With HSE, we obtain for Gd16Si8O37 (P1) a theoretical band gap of 3.95 eV.

With HSE, we obtain for CuBe2AlS4 (Pmn21) a theoretical band gap of 3.97 eV.

With HSE, we obtain for Y2Ba3O5Cl2 (I4/mmm) a theoretical band gap of 5.18 eV.

In experiments on InCsSe2 (phase not stated), the band gap is 2.81 eV. With HSE, we obtain for InCsSe2 (C2/c) a theoretical band gap of 2.71 eV.

Calculations on AuAg32Li7F40 (P4) with HSE yield a theoretical band gap of 1.06 eV.

With HSE, we obtain for Sn5MgSi4Se12 (P312) a theoretical band gap of 0.52 eV.

Calculations on rhombohedral perovskite mercury titanate (R3c) with HSE yield a theoretical band gap of 2.86 eV.

Measurements on HfSiO4 (amorphous) find a band gap of 6.0 eV. Calculations on HfSiO4 (I41/amd) with HSE yield a theoretical band gap of 7.28 eV.

Calculations on CsAlGeO4 (Pna21) with HSE yield a theoretical band gap of 5.72 eV.

With DD-r²SCANH, we obtain for Nd3BeAlSe3S4 (P63mc) (remark: 4f levels left out) a theoretical band gap of 3.71 eV.

Calculations on PtRhSe2Cl2 (P21/m) with rev-vdW-DF2 yield a theoretical band gap of 0.00 eV.

Calculations on GaKAs2O7 (P-1) with DD-r²SCANH with spin-orbit coupling yield a theoretical band gap of 7.13 eV.

With HSE, we obtain for Ti7MnO16 (Pmm2) a theoretical band gap of 2.30 eV.

Calculations on CaTl4Te3 (I4/mcm) with HSE yield a theoretical band gap of 0.47 eV.

With HSE, we obtain for Cs2SH2Se (P4/m) a theoretical band gap of 4.23 eV.

With HSE, we obtain for Sn4Rh2MnRb3O14 (P-1) a theoretical band gap of 3.23 eV.

With HSE, we obtain for MgBiSbO6 (P312) a theoretical band gap of 2.93 eV.

Calculations on orthorhombic lanthanum tantalate with DD-r²SCANH with spin-orbit coupling yield a theoretical band gap of 5.65 eV.

With GGA-PBEsol, we obtain for PtW (P2/m) a theoretical band gap of 0.00 eV.

With DD-RSH-CAM with spin-orbit coupling, we obtain for BaLu2Hf4S12 (P-1) a theoretical band gap of 2.88 eV.

Calculations on ordered Mg0.75Cd0.25S (P-43m) with DD-r²SCANH with spin-orbit coupling yield a theoretical band gap of 4.71 eV.

Calculations on Ga12CaO19 (P6_3mc) with HSE yield a theoretical band gap of 3.91 eV.

With r²SCAN+rVV10, we obtain for TiPb3O8 (P2/c) a theoretical band gap of 0.76 eV.

Calculations on Ga2SbSe2 (R-3m) with HSE yield a theoretical band gap of 0.29 eV.

Experimentally, AgI (P63mc) has a band gap of 2.8 eV. Calculations on silver iodide (P4/nmm) with HSE06+D3 yield a theoretical band gap of 1.82 eV.

With r²SCAN, we obtain for ReNbAlO6 (Cmmm) (ISPIN = 1) a theoretical band gap of 0.08 eV.

Calculations on Al3CsSb2Te2 (R3m) with HSE06+D3 yield a theoretical band gap of 0.00 eV.

Calculations on In2SiO4F2 (Pnma) with HSE yield a theoretical band gap of 4.46 eV.

Calculations on GeB2O4 (Pna21) with HSE yield a theoretical band gap of 4.75 eV.

Calculations on ZrHfN (P3m1) with r²SCAN yield a theoretical band gap of 0.00 eV.

With HSE, we obtain for Si6C6H7 (Cm) a theoretical band gap of 4.34 eV.

Calculations on Al2MgCaLi2N4 (P-1) with DD-r²SCANH yield a theoretical band gap of 5.24 eV.